Computed values

| formula | symmetry | case | method | calculated band gap [eV] | experiment |
|---|---|---|---|---|---|
| trigonal AlIrPt | P3m1 | - | PBE | 0.00 | - |
| rhombohedral SnGeO4 | R-3m | - | HSE06@PBE | 3.96 | - |
| tetragonal Al2GaAs3 | I-4m2 | lattice fixed to that of GaAl2P3 | PBEsol | 1.10 | - |
| InSe | R3m | - | B3LYP | 1.26 | band gap = 1.26 eV (300 K, Photoluminescence) |